Relaxed structures from a DFT study of K on Mg's site in MgAl2O4 (Fd-3m)

They can include metastable forms and reference structures, such as a clean host or a free molecule. Learned potentials proposed many of the starting structures, and made any amorphous part.

A periodic cell (Al24KMg11O48, charge -1), relaxed in r2SCAN with forces of up to 0.15 eV/Å left:
84
Lattice="-8.0847 -4.0424 4.0424 -4.0424 4.0424 8.0847 -4.0424 8.0847 -4.0424" pbc="T T T"
Al -4.074 6.047 -1.996
Al -6.098 8.047 -1.984
O -6.022 6.12 -1.876
O -9.84 3.787 -0.274
O -6.021 7.939 -0.052
Al -2.046 2.056 -0.031
Al -8.056 4.003 -0.033
Al -6.084 6.046 0.017
O -4.19 6.115 -0.049
O -3.945 1.908 0.106
O -6.172 4.128 0.125
O -7.985 5.927 0.132
Mg -7.038 1.01 0.993
K -11.118 5.033 1.005
Mg -7.087 9.106 1.003
O -3.953 0.103 1.915
O -10.228 1.934 1.896
O -2.143 1.903 1.909
O -7.969 4.142 1.914
O -6.178 5.932 1.934
Al -10.118 0.031 2.004
Al -4.042 2.018 2.021
Al -6.072 4.03 2.029
O -8.215 -0.048 2.071
O -5.948 2.123 2.138
O -4.157 3.921 2.141
Al -8.064 6.083 2.056
Al -10.075 8.112 2.051
O -8.149 8.032 2.159
O -12.394 3.789 2.282
O -9.853 6.319 2.27
Mg -9.108 3.035 3.013
Mg -5.063 7.083 3.027
Mg -5.061 -1.039 3.053
O -8.338 -1.759 3.783
O -10.049 -0.045 3.906
O -4.157 2.132 3.928
O -5.95 3.92 3.938
Al -8.109 0.031 4.012
Al -6.064 2.014 4.044
Al -4.04 4.039 4.041
O -8.14 6.203 3.984
O -9.963 8.03 3.977
O -7.976 1.926 4.149
Al -12.155 4.001 4.067
O -11.993 5.925 4.137
Al -10.068 6.084 4.059
Al -8.072 8.113 4.05
O -6.166 8.212 4.141
O -6.171 0.114 4.153
O -10.209 4.14 4.153
O -7.966 10.023 4.156
Mg -7.074 5.035 5.048
Mg -11.121 9.105 5.035
Mg -11.129 1.008 5.084
O -7.97 0.113 5.95
O -3.924 4.156 5.938
O -10.188 5.932 5.946
O -6.163 1.93 5.957
O -11.998 4.127 5.951
Al -12.105 6.045 6.038
Al -14.108 8.052 6.024
O -7.982 8.213 5.957
Al -8.076 2.013 6.061
Al -10.094 4.029 6.05
O -13.999 6.123 6.103
O -6.005 6.206 6.117
O -12.174 7.937 6.102
O -9.984 2.122 6.173
O -8.185 3.92 6.17
Mg -9.069 -1.04 7.06
Mg -5.038 3.055 7.087
Mg -9.094 7.082 7.06
O -12.172 6.117 7.932
O -8.193 2.129 7.966
O -9.983 3.92 7.965
Al -14.118 6.046 8.049
Al -10.098 2.016 8.079
Al -8.082 4.035 8.082
O -10.206 0.1 8.168
O -12.015 1.912 8.176
O -6.186 4.161 8.198
O -10.213 1.907 9.979
Al -12.152 2.055 10.075

A periodic cell (Al24KMg11O48, charge +1), relaxed in r2SCAN with forces of up to 0.28 eV/Å left:
84
Lattice="-8.0847 -4.0424 4.0424 -4.0424 4.0424 8.0847 -4.0424 8.0847 -4.0424" pbc="T T T"
Al -4.067 6.041 -2.039
Al -6.051 8.078 -2.036
O -5.999 6.115 -1.925
O -9.948 3.819 -0.206
O -4.178 6.099 -0.113
O -6.001 7.911 -0.097
Al -2.005 2.024 -0.022
Al -8.11 3.994 -0.022
Al -6.062 6.03 -0.044
O -3.921 1.905 0.109
O -6.211 4.142 0.111
O -8.027 5.952 0.161
Mg -7.052 0.989 0.992
Mg -7.08 9.091 0.961
K -10.749 5.347 1.304
O -3.92 0.106 1.9
O -10.25 1.875 1.868
O -2.105 1.911 1.91
O -8.018 4.206 1.918
O -6.088 5.941 1.901
Al -4.007 2.016 2.005
Al -6.02 4.028 1.987
Al -7.854 6.076 2.029
O -8.208 -0.092 2.073
O -5.952 2.146 2.082
O -4.131 3.917 2.113
O -8.242 7.934 2.094
O -12.314 3.831 2.186
O -10.34 6.987 2.937
Mg -5.039 -1.016 2.993
Mg -9.118 2.986 2.967
Mg -4.996 7.043 3.064
O -8.259 -1.836 3.844
O -10.033 -0.085 3.882
Al -6.078 2.098 3.948
O -4.171 2.125 3.908
O -5.951 3.966 3.876
O -8.241 6.141 3.886
Al -8.134 0.021 3.972
Al -12.18 3.965 4.047
Al -4.014 4.031 4.024
O -9.971 8.027 3.969
Al -8.011 8.073 4.029
O -6.165 0.13 4.092
O -7.957 1.95 4.09
O -10.217 4.086 4.14
O -6.18 8.15 4.111
O -8.008 9.939 4.114
O -12.04 5.856 4.227
Al -10.082 5.855 4.297
Mg -11.109 0.994 5.049
Mg -7.066 5.023 5.045
Mg -11.232 9.134 5.092
O -7.993 0.209 5.866
Al -6.033 0.28 5.866
O -6.156 2.039 5.897
O -3.915 4.141 5.914
O -8.01 8.149 5.903
Al -8.12 2.063 6.011
O -11.998 4.086 5.969
Al -6.07 8.061 6.036
O -8.226 3.941 6.15
Al -10.135 3.963 6.136
O -10.206 5.892 6.053
Al -12.176 5.997 6.09
O -14.052 6.098 6.15
O -5.976 6.17 6.121
O -12.213 7.907 6.148
Al -14.147 8.038 6.051
O -10.005 2.112 6.171
Mg -9.011 -1.028 7.051
Mg -4.999 3.103 7.102
Mg -9.08 7.081 7.115
O -8.178 2.127 7.927
O -9.977 3.89 7.999
O -12.231 6.116 7.973
Al -10.081 1.98 8.094
Al -8.069 4.042 8.074
Al -14.157 6.044 8.058
O -10.175 0.073 8.175
O -11.976 1.882 8.189
O -6.182 4.154 8.182
O -10.179 1.877 9.987
Al -12.119 2.013 10.099

A periodic cell (Al24KMg11O48, charge +3), relaxed in r2SCAN with forces of up to 0.21 eV/Å left:
84
Lattice="-8.0847 -4.0424 4.0424 -4.0424 4.0424 8.0847 -4.0424 8.0847 -4.0424" pbc="T T T"
Al -4.064 6 -2.043
O -5.986 6.11 -1.93
O -9.936 3.793 -0.225
O -4.168 6.117 -0.125
O -5.983 7.919 -0.11
Al -2.04 2.011 -0.017
Al -8.073 4.009 -0.008
Al -6.062 6.033 -0.039
O -3.917 1.899 0.111
O -6.197 4.149 0.106
O -8.023 5.958 0.154
Mg -7.044 0.992 1.005
Mg -7.086 9.096 0.956
K -10.78 5.337 1.268
O -3.92 0.105 1.898
O -10.245 1.873 1.88
O -2.098 1.908 1.904
O -8.023 4.221 1.908
O -6.082 5.949 1.888
Al -2.041 -0.007 1.998
Al -4.016 2.019 2.006
Al -6.011 4.035 1.989
Al -7.851 6.089 2.035
O -8.209 -0.105 2.087
O -5.951 2.154 2.082
O -4.126 3.918 2.105
O -8.235 7.941 2.094
O -12.332 3.81 2.202
O -10.336 6.962 2.913
Mg -5.045 -1.007 2.99
Mg -9.116 3.005 2.976
Mg -4.996 7.031 3.063
O -8.285 -1.816 3.818
O -10.022 -0.092 3.883
Al -6.077 2.108 3.95
O -4.171 2.13 3.903
O -5.942 3.974 3.873
O -8.232 6.137 3.892
Al -8.124 0.071 3.984
Al -4.016 4.029 4.011
O -9.982 7.996 3.958
Al -8.012 8.047 4.021
O -6.177 0.128 4.089
O -7.961 1.962 4.09
Al -12.17 3.986 4.092
O -10.23 4.101 4.143
O -6.171 8.137 4.125
O -7.999 9.924 4.122
O -12.053 5.873 4.237
Al -10.068 5.871 4.305
Mg -7.065 5.012 5.044
Mg -11.099 0.999 5.056
Mg -11.235 9.128 5.081
O -7.995 0.213 5.863
Al -6.03 0.279 5.865
O -6.159 2.039 5.891
O -3.914 4.134 5.92
O -8 8.135 5.907
Al -8.116 2.072 6.015
O -12.005 4.096 5.986
Al -6.072 8.048 6.039
Al -10.132 3.971 6.144
O -10.216 5.903 6.063
Al -12.163 6.001 6.099
O -5.965 6.157 6.133
O -10.004 2.121 6.17
O -8.229 3.95 6.159
O -14.053 6.102 6.164
O -12.227 7.916 6.172
Mg -9.013 -1.016 7.046
Mg -5.009 3.08 7.092
Mg -9.079 7.071 7.122
O -8.181 2.132 7.929
O -9.984 3.891 8.005
O -12.243 6.13 7.988
Al -10.08 1.984 8.083
Al -8.078 4.038 8.073
Al -14.16 5.998 8.069
O -10.177 0.074 8.173
O -11.973 1.878 8.188
O -6.172 4.148 8.184
O -10.187 1.874 9.993
Al -10.113 -0.041 10.055
Al -12.114 1.999 10.06

A periodic cell (Al24KMg11O48, charge +3, atomic moments summing to 3.6 μB), relaxed in r2SCAN:
84
Lattice="-8.0847 -4.0424 4.0424 -4.0424 4.0424 8.0847 -4.0424 8.0847 -4.0424" pbc="T T T"
Al -4.049 5.957 -2.014
O -5.969 6.147 -1.9
O -9.838 3.771 -0.273
O -4.15 6.156 -0.1
O -5.966 7.957 -0.094
Al -2.127 2.017 -0.004
Al -7.981 4.033 -0.007
Al -6.054 6.052 0.004
O -3.961 1.898 0.118
O -6.144 4.155 0.11
O -7.978 5.946 0.114
Mg -7.04 1.006 1.014
K -11.112 5.059 1.011
Mg -7.091 9.11 0.986
O -3.964 0.106 1.912
O -10.225 1.909 1.897
O -2.124 1.893 1.901
O -7.979 4.167 1.895
O -6.14 5.949 1.9
Al -2.128 -0.008 2.023
Al -4.064 2.021 2.025
Al -6.039 4.032 2.026
Al -7.977 6.067 2.026
O -8.204 -0.098 2.111
O -5.962 2.138 2.135
O -4.145 3.918 2.119
O -8.175 7.99 2.14
O -12.395 3.771 2.284
O -9.837 6.337 2.286
Mg -5.068 -1.012 3.032
Mg -9.097 3.041 3.025
Mg -5.04 7.061 3.031
O -8.35 -1.754 3.772
O -10.012 -0.098 3.919
O -4.158 2.134 3.924
O -5.941 3.945 3.921
O -8.179 6.172 3.944
O -9.982 7.99 3.947
Al -8.088 0.112 4.034
Al -6.06 2.049 4.033
Al -4.04 4.033 4.014
Al -8.079 8.071 4.043
Al -12.129 4.033 4.141
O -10.227 4.167 4.143
O -12.008 5.946 4.144
Al -10.096 6.068 4.145
O -6.183 0.11 4.16
O -7.972 1.95 4.151
O -6.175 8.158 4.154
O -7.962 9.992 4.16
Mg -11.136 9.111 5.031
Mg -11.108 1.006 5.082
Mg -7.071 5.014 5.051
O -7.962 0.11 5.939
O -6.174 1.949 5.948
O -7.968 8.158 5.947
O -12.013 4.155 5.978
O -3.915 4.154 5.955
O -10.222 5.949 5.982
Al -6.06 0.114 6.062
Al -8.089 2.049 6.062
Al -10.096 4.032 6.083
Al -12.118 6.052 6.068
Al -6.062 8.068 6.061
O -9.987 2.138 6.16
O -8.202 3.945 6.181
O -14.022 6.148 6.153
O -5.963 6.168 6.159
O -12.216 7.957 6.156
Mg -9.091 -1.012 7.054
Mg -5.048 3.042 7.074
Mg -9.091 7.061 7.083
O -8.198 2.134 7.964
O -10.004 3.918 7.976
O -12.222 6.155 7.971
Al -10.098 2.021 8.059
Al -8.108 4.033 8.082
Al -14.136 5.957 8.073
O -10.21 0.106 8.158
O -12.005 1.897 8.161
O -6.168 4.154 8.207
Al -10.099 -0.008 9.994
O -10.222 1.893 9.998
Al -12.126 2.017 9.995

A periodic cell (Al24KMg11O48, atomic moments summing to 0.9 μB), relaxed in r2SCAN with forces of up to 0.15 eV/Å left:
84
Lattice="-8.0847 -4.0424 4.0424 -4.0424 4.0424 8.0847 -4.0424 8.0847 -4.0424" pbc="T T T"
Al -4.069 6.062 -1.998
Al -6.09 8.067 -1.994
O -6.006 6.136 -1.882
O -4.178 6.136 -0.064
O -6.01 7.95 -0.061
Al -2.059 2.046 -0.011
Al -8.007 4.009 -0.024
Al -6.074 6.061 0.011
O -3.951 1.913 0.111
O -6.158 4.139 0.123
O -7.998 5.926 0.122
K -10.991 5.01 0.945
Mg -7.045 1.004 1.007
Mg -7.098 9.102 0.995
O -3.951 0.107 1.916
O -10.219 1.931 1.884
O -2.152 1.911 1.911
O -7.988 4.145 1.903
O -6.18 5.939 1.926
Al -10.116 0.019 2.02
Al -4.05 2.021 2.024
Al -6.069 4.034 2.034
Al -8.051 6.082 2.045
O -8.212 -0.067 2.091
O -5.959 2.131 2.137
O -4.164 3.928 2.138
O -12.368 3.833 2.249
O -8.16 8.017 2.16
O -9.874 6.334 2.288
Mg -5.063 -1.019 3.042
Mg -9.109 3.031 3.028
Mg -5.052 7.068 3.023
O -8.333 -1.776 3.82
O -10.044 -0.056 3.914
O -4.164 2.136 3.931
O -5.96 3.931 3.937
Al -8.11 0.036 4.026
Al -6.067 2.024 4.043
Al -4.052 4.041 4.035
O -8.16 6.197 3.973
O -9.974 8.026 3.982
Al -12.152 4.017 4.055
O -11.999 5.943 4.147
Al -10.087 6.085 4.093
Al -8.082 8.105 4.056
O -6.169 8.18 4.146
O -6.176 0.115 4.163
O -7.976 1.926 4.154
O -10.212 4.156 4.151
O -7.956 10.015 4.151
Mg -11.128 9.12 5.043
Mg -11.131 1.011 5.08
Mg -7.078 5.035 5.057
O -12.005 4.134 5.949
O -3.918 4.151 5.945
O -7.967 0.125 5.955
O -6.171 1.938 5.96
O -10.198 5.944 5.964
Al -12.107 6.037 6.041
O -7.977 8.217 5.954
Al -6.046 0.06 6.093
Al -8.089 2.027 6.065
Al -10.1 4.032 6.058
O -14.003 6.124 6.111
O -5.994 6.195 6.139
O -12.192 7.942 6.125
O -9.994 2.131 6.172
O -8.197 3.93 6.176
Mg -9.072 -1.037 7.046
Mg -5.044 3.055 7.089
Mg -9.083 7.086 7.066
O -13.86 7.78 7.77
O -12.187 6.125 7.94
O -8.202 2.135 7.971
O -9.992 3.923 7.972
Al -10.106 2.023 8.075
Al -8.087 4.043 8.086
Al -14.124 5.982 8.053
O -10.211 0.101 8.152
O -12.015 1.908 8.185
O -6.186 4.159 8.2
Al -10.081 -0.032 10.007
O -10.213 1.893 9.992
Al -12.148 2.044 10.079

A periodic cell (Al24KMg11O48, charge +2, atomic moments summing to 0.9 μB), relaxed in r2SCAN with forces of up to 0.23 eV/Å left:
84
Lattice="-8.0847 -4.0424 4.0424 -4.0424 4.0424 8.0847 -4.0424 8.0847 -4.0424" pbc="T T T"
Al -4.061 6.017 -2.039
O -5.988 6.118 -1.927
O -9.942 3.81 -0.211
O -4.165 6.113 -0.119
O -5.986 7.922 -0.106
Al -2.042 2.015 -0.013
Al -8.087 4.007 -0.011
Al -6.056 6.037 -0.04
O -3.925 1.905 0.11
O -6.201 4.152 0.111
O -8.023 5.959 0.161
Mg -7.046 0.993 1
Mg -7.075 9.098 0.961
K -10.764 5.342 1.289
O -3.919 0.107 1.903
O -10.242 1.876 1.878
O -2.098 1.909 1.907
O -8.022 4.219 1.915
O -6.079 5.948 1.893
Al -2.028 -0.006 2.003
Al -4.011 2.018 2.008
Al -6.014 4.035 1.991
Al -7.845 6.087 2.036
O -8.202 -0.105 2.091
O -5.951 2.152 2.087
O -4.126 3.917 2.11
O -8.231 7.942 2.095
O -12.319 3.823 2.192
O -10.327 6.976 2.926
Mg -5.039 -1.01 2.993
Mg -9.113 3 2.974
Mg -4.994 7.042 3.059
O -8.275 -1.822 3.826
O -10.019 -0.095 3.889
O -4.168 2.129 3.907
O -5.941 3.973 3.877
O -8.231 6.141 3.895
Al -8.123 0.068 3.986
Al -6.074 2.107 3.953
Al -4.01 4.032 4.017
O -9.969 8.017 3.961
Al -8.005 8.061 4.027
O -6.171 0.128 4.094
O -7.956 1.962 4.095
Al -12.17 3.979 4.076
O -10.222 4.095 4.142
O -6.169 8.144 4.123
O -8 9.933 4.123
O -12.041 5.867 4.231
Al -10.073 5.864 4.304
Mg -7.062 5.018 5.049
Mg -11.102 0.998 5.055
Mg -11.23 9.133 5.09
O -7.989 0.209 5.868
Al -6.026 0.285 5.869
O -6.155 2.043 5.896
O -3.914 4.139 5.92
O -8.001 8.143 5.909
Al -8.113 2.069 6.019
O -11.997 4.098 5.978
Al -14.15 8.043 6.031
Al -6.069 8.057 6.041
Al -10.13 3.969 6.143
O -10.211 5.901 6.06
Al -12.167 6.005 6.097
O -5.96 6.164 6.136
O -9.999 2.117 6.171
O -8.225 3.947 6.159
O -14.049 6.107 6.163
O -12.221 7.918 6.165
Mg -9.013 -1.02 7.054
Mg -5.002 3.089 7.1
Mg -9.083 7.08 7.119
O -8.177 2.131 7.932
O -9.98 3.89 8.005
O -12.237 6.129 7.986
Al -10.078 1.982 8.088
Al -8.074 4.042 8.078
Al -14.155 6.021 8.067
O -10.173 0.075 8.176
O -11.973 1.883 8.182
O -6.175 4.153 8.184
O -10.182 1.877 9.993
Al -12.11 2.001 10.06

A periodic cell (Al52KMg25O104, charge -1), relaxed in r2SCAN:
182
Lattice="12.1271 4.0424 0 4.0424 0 12.1271 0 -12.1271 4.0424" pbc="T T T"
Mg 9.06 0.995 1.005
O 1.909 -2.134 1.912
O 9.967 -2.096 1.892
O 4.154 0.121 1.908
O 12.233 0.102 1.916
Al 2.023 -4.031 2.024
Al 8.065 -2.006 2.013
Al 6.047 0.007 2.026
O 3.938 -4.15 2.133
O 6.158 -1.904 2.133
O 7.949 -0.108 2.139
Al 12.093 1.994 2.056
O 10.145 2.065 2.166
Mg 7.08 -5.039 3.022
Mg 3.022 -0.995 3.021
Mg 11.095 -1.005 3.033
O 11.865 -5.797 3.78
O 6.179 -8.19 3.926
O 3.939 -5.947 3.931
O 2.137 -4.154 3.933
O 10.147 -4.08 3.896
O 7.952 -1.906 3.932
O 6.157 -0.11 3.941
Al 6.056 -10.098 4.041
Al 8.09 -8.084 4.038
Al 2.025 -6.066 4.039
Al 10.075 -6.028 4.007
Al 4.041 -4.039 4.041
Al 12.096 -4.006 4.007
Al 6.051 -2.015 4.04
O 11.981 2.065 4.002
O 8.18 -6.17 4.146
O 5.951 -3.929 4.15
O 12.237 -2.112 4.147
Al 8.064 -0.005 4.056
Al 10.079 2.001 4.066
O 4.159 -10.211 4.155
O 1.911 -7.961 4.152
O 9.986 -7.97 4.152
O 4.144 -2.129 4.153
O 1.912 0.114 4.161
O 9.967 0.087 4.174
O 8.164 1.895 4.182
Mg 5.079 -7.051 5.042
K 1.008 -11.112 5.055
Mg 9.075 -3.004 5.06
Mg 5.072 1.01 5.088
Mg 13.149 0.987 5.071
O 9.989 -6.178 5.945
O 12.246 -3.921 5.946
O 5.965 -10.206 5.957
O 8.179 -7.977 5.953
O 1.918 -6.156 5.953
O 4.153 -3.932 5.954
O 5.949 -2.133 5.954
O 8.178 0.098 5.973
O 9.973 1.891 5.982
Al 4.073 -10.066 6.097
Al 10.073 -8.117 6.095
Al 2.057 -8.05 6.095
Al 8.093 -6.061 6.059
Al 6.068 -4.043 6.061
Al 4.038 -2.02 6.064
Al 12.132 -2.025 6.061
Al 2.025 0 6.057
Al 10.099 -0.009 6.072
O 4.002 -8.121 6.21
O 6.185 -5.944 6.173
O 7.977 -4.151 6.163
O 2.132 -1.914 6.175
O 10.223 -1.913 6.173
O 3.934 -0.113 6.181
O 12.018 -0.118 6.18
O 2.284 -9.839 6.326
O 11.863 -8.344 6.326
Mg 7.072 -9.091 7.096
Mg 3.041 -5.055 7.085
Mg 11.141 -5.073 7.05
Mg 7.072 -1.028 7.091
O 4.002 -9.956 8.045
O 10.146 -8.228 8.043
O 2.168 -8.123 8.043
O 7.981 -5.95 7.968
O 6.186 -4.15 7.964
O 3.931 -1.912 7.972
O 12.027 -1.909 7.972
O 10.226 -0.118 7.973
Al 2.057 -10.071 8.116
Al 4.066 -8.057 8.111
Al 12.095 -8.116 8.115
Al 6.078 -6.05 8.092
Al 8.103 -4.049 8.068
Al 10.122 -2.035 8.074
Al 4.039 0.003 8.092
Al 12.13 0 8.08
Al 14.15 2.028 8.084
O 5.981 -7.949 8.223
O 12.245 -6.179 8.201
O 4.177 -6.141 8.218
O 10.018 -3.949 8.174
O 8.22 -2.152 8.169
O 5.952 0.112 8.186
O 14.042 0.118 8.194
O 12.236 1.915 8.191
Mg 9.071 -7.063 9.116
Mg 5.048 -3.049 9.072
Mg 13.131 -3.007 9.119
Mg 9.118 1.02 9.073
O 12.238 -7.978 10.009
O 4.171 -7.941 10.027
O 14.044 -6.17 10.011
O 5.97 -6.149 10.013
O 8.219 -3.954 9.97
O 10.022 -2.152 9.971
O 4.151 0.116 9.988
O 12.236 0.119 9.99
O 14.038 1.925 9.995
Al 8.073 -10.109 10.126
Al 6.072 -8.067 10.126
Al 12.13 -6.064 10.098
Al 4.05 -6.039 10.117
Al 10.116 -4.054 10.088
O 6.208 -1.974 10.149
Al 8.108 -2.04 10.083
O 8.042 -0.141 10.15
Al 6.093 -0.028 10.077
Al 14.15 0.017 10.107
Al 12.127 2.03 10.104
O 6.175 -9.984 10.242
O 7.973 -8.19 10.239
O 10.219 -5.959 10.213
O 12.018 -4.155 10.209
O 3.931 -4.133 10.219
O 14.258 -1.884 10.217
O 10.217 2.137 10.21
Mg 3.03 -9.069 11.118
Mg 11.106 -9.101 11.11
Mg 7.095 -5.032 11.119
Mg 11.1 -1.004 11.095
Mg 15.17 3.047 11.129
O 6.324 -0.256 11.866
O 7.972 -9.99 12.032
O 6.176 -8.182 12.033
O 14.257 -8.196 12.01
O 3.924 -5.923 12.015
O 12.012 -5.95 12.005
O 10.218 -4.159 12.005
O 8.041 -1.973 11.982
O 14.249 -0.089 12.013
O 12.01 2.134 12.01
Al 6.061 -10.096 12.144
Al 8.082 -8.082 12.14
Al 10.11 -6.062 12.122
Al 4.037 -4.022 12.129
Al 12.119 -4.031 12.113
Al 6.095 -2.045 12.098
Al 14.135 -1.996 12.119
Al 8.113 -0.025 12.095
O 4.147 -10.208 12.225
O 9.996 -7.974 12.24
O 8.2 -6.169 12.242
O 5.956 -3.936 12.239
O 14.018 -3.899 12.211
O 4.155 -2.129 12.245
O 12.217 -2.11 12.221
O 10.005 0.117 12.235
Mg 13.119 -7.081 13.111
Mg 5.058 -7.034 13.119
Mg 9.117 -3.051 13.143
O 5.946 -10.216 14.035
O 8.195 -7.971 14.047
O 10 -6.169 14.037
O 12.208 -3.906 14.014
Al 4.007 -10.068 14.118
Al 14.125 -4.012 14.125
O 3.898 -8.12 14.19
Al 10.106 -8.082 14.15
Al 8.087 -6.059 14.152
O 14.189 -5.914 14.189
O 12.015 -8.191 14.252
O 6.18 -5.942 14.257
Mg 7.061 -9.103 15.17

A periodic cell (Al52KMg25O104, charge +1), relaxed in r2SCAN with forces of up to 0.12 eV/Å left:
182
Lattice="12.1271 4.0424 0 4.0424 0 12.1271 0 -12.1271 4.0424" pbc="T T T"
Mg 9.088 0.995 0.997
O 1.91 -2.126 1.888
O 9.969 -2.122 1.888
O 12.237 0.109 1.89
O 4.116 0.186 1.944
Al 2.023 -4.013 1.982
Al 8.071 -2.026 2.007
Al 6.083 -0.023 2.022
Al 12.108 2.026 2.014
O 3.936 -4.151 2.123
O 6.147 -1.906 2.122
O 7.966 -0.122 2.123
O 10.178 2.095 2.139
Mg 7.079 -5.055 3.026
Mg 3.042 -1.051 3.017
Mg 11.082 -0.984 2.993
O 6.169 -8.205 3.938
O 3.905 -5.951 3.925
O 11.947 -5.861 3.864
O 2.133 -4.111 3.897
O 10.161 -4.107 3.894
O 7.95 -1.915 3.921
O 6.155 -0.111 3.922
Al 8.099 -8.079 4.04
Al 10.114 -6.052 4.03
Al 1.989 -5.973 3.953
Al 4.045 -4.037 4.029
Al 12.054 -4.006 3.977
Al 6.059 -2.03 4.042
Al 8.072 -0.015 4.047
Al 10.082 1.992 4.043
O 11.987 2.081 3.962
O 1.91 -7.951 4.103
O 9.99 -7.969 4.147
O 8.193 -6.169 4.149
O 5.951 -3.94 4.146
O 12.238 -2.081 4.099
O 4.119 -10.178 4.228
O 4.156 -2.133 4.157
O 1.912 0.049 4.171
O 9.969 0.089 4.159
O 8.177 1.884 4.171
Mg 5.066 -7.051 5.024
Mg 9.067 -3.024 5.048
Mg 5.06 0.977 5.083
Mg 13.131 0.995 5.057
K 1.372 -10.802 5.365
O 8.21 -7.962 5.944
Al 2.035 -7.8 5.874
O 1.911 -6.044 5.907
O 4.161 -3.937 5.943
O 12.204 -3.828 5.877
O 6.05 -10.203 5.967
O 10.014 -6.162 5.957
O 5.953 -2.135 5.952
Al 12.063 -1.966 6.015
O 8.164 0.098 5.96
O 9.969 1.894 5.968
Al 4.283 -10.072 6.097
Al 10.122 -8.092 6.063
Al 8.107 -6.061 6.054
Al 6.069 -4.048 6.057
Al 4.049 -2.037 6.074
Al 10.071 0.004 6.067
Al 8.069 2.008 6.071
O 3.893 -8.209 6.159
O 6.173 -5.963 6.17
O 7.971 -4.158 6.172
O 2.131 -1.959 6.2
O 10.184 -1.896 6.16
O 3.908 -0.126 6.186
O 11.99 -0.095 6.171
Al 14.12 3.945 6.156
O 11.95 -8.266 6.255
O 1.782 -9.133 7.042
Mg 7.163 -9.076 7.092
Mg 11.181 -5.062 7.067
Mg 3.052 -5.002 7.096
Mg 7.071 -1.031 7.09
O 12.007 -1.908 7.938
O 3.892 -10.014 7.962
O 10.16 -8.235 8.011
O 7.974 -5.965 7.968
O 6.169 -4.167 7.967
O 3.937 -1.932 7.979
O 10.208 -0.119 7.974
Al 12.056 -8.154 8.113
O 2.168 -8.098 8.062
Al 4.128 -8.08 8.094
Al 6.08 -6.058 8.074
Al 8.096 -4.056 8.074
Al 10.095 -2.033 8.07
Al 4.047 -0.015 8.109
Al 12.109 0.003 8.084
Al 14.155 1.995 8.122
O 5.966 -7.998 8.177
O 4.144 -6.203 8.17
O 10.02 -3.954 8.181
O 8.206 -2.154 8.185
O 5.954 0.103 8.191
O 14.023 0.099 8.211
O 12.233 1.9 8.213
O 12.205 -6.259 8.297
Al 2.036 -10.308 8.367
Mg 9.078 -7.08 9.103
Mg 5.059 -3.046 9.095
Mg 9.095 1.011 9.074
Mg 12.998 -2.952 9.184
O 4.139 -8 9.971
O 12.242 -8.038 10.041
O 5.943 -6.192 9.979
O 8.202 -3.954 9.979
O 10.017 -2.157 9.98
O 4.155 0.105 9.99
O 12.224 0.094 10
O 14.04 1.904 10.019
Al 6.07 -8.095 10.12
O 14.041 -6.23 10.123
Al 4.036 -6.066 10.101
Al 10.093 -4.07 10.098
Al 8.096 -2.036 10.096
Al 6.069 -0.017 10.106
Al 14.14 0 10.115
Al 12.13 2.016 10.112
O 6.155 -9.997 10.217
O 7.96 -8.202 10.216
Al 12.066 -6.123 10.164
O 10.188 -5.983 10.238
O 3.924 -4.171 10.194
O 12.005 -4.205 10.219
O 6.202 -1.945 10.175
O 14.253 -1.927 10.197
O 8.015 -0.118 10.192
O 10.197 2.124 10.222
Mg 11.086 -9.133 11.14
Mg 7.071 -5.06 11.1
Mg 11.074 -0.999 11.122
Mg 15.179 3.055 11.138
Mg 3.048 -9.08 11.176
O 6.238 -0.188 11.934
O 7.961 -9.995 12.019
O 6.16 -8.197 12.016
O 3.92 -5.96 11.994
O 11.992 -5.977 12.038
O 10.207 -4.17 12.008
O 8.013 -1.932 12.006
O 14.249 -0.125 12.006
O 12.015 2.124 12.011
Al 6.055 -10.116 12.139
O 14.255 -8.236 12.059
Al 8.074 -8.09 12.128
Al 10.085 -6.074 12.141
Al 12.104 -4.054 12.128
Al 4.039 -4.038 12.113
Al 6.064 -2.018 12.097
Al 14.131 -2.022 12.12
Al 8.071 -0.021 12.103
Al 10.13 2.023 12.105
O 4.155 -10.229 12.244
O 9.981 -7.986 12.244
O 8.182 -6.18 12.235
O 5.954 -3.935 12.212
O 14.007 -3.924 12.219
O 4.147 -2.148 12.222
O 12.21 -2.133 12.21
O 9.967 0.13 12.256
Mg 5.048 -7.056 13.117
Mg 13.126 -7.092 13.147
Mg 9.103 -3.054 13.127
O 5.955 -10.22 14.038
O 8.188 -7.97 14.038
O 9.984 -6.178 14.048
O 12.206 -3.923 14.019
Al 10.099 -8.087 14.147
Al 8.081 -6.058 14.137
Al 14.12 -4.039 14.126
Al 4.028 -10.103 14.16
O 3.903 -8.154 14.206
O 6.171 -5.93 14.222
O 14.225 -5.937 14.222
O 12.002 -8.204 14.261
Mg 7.081 -9.103 15.127
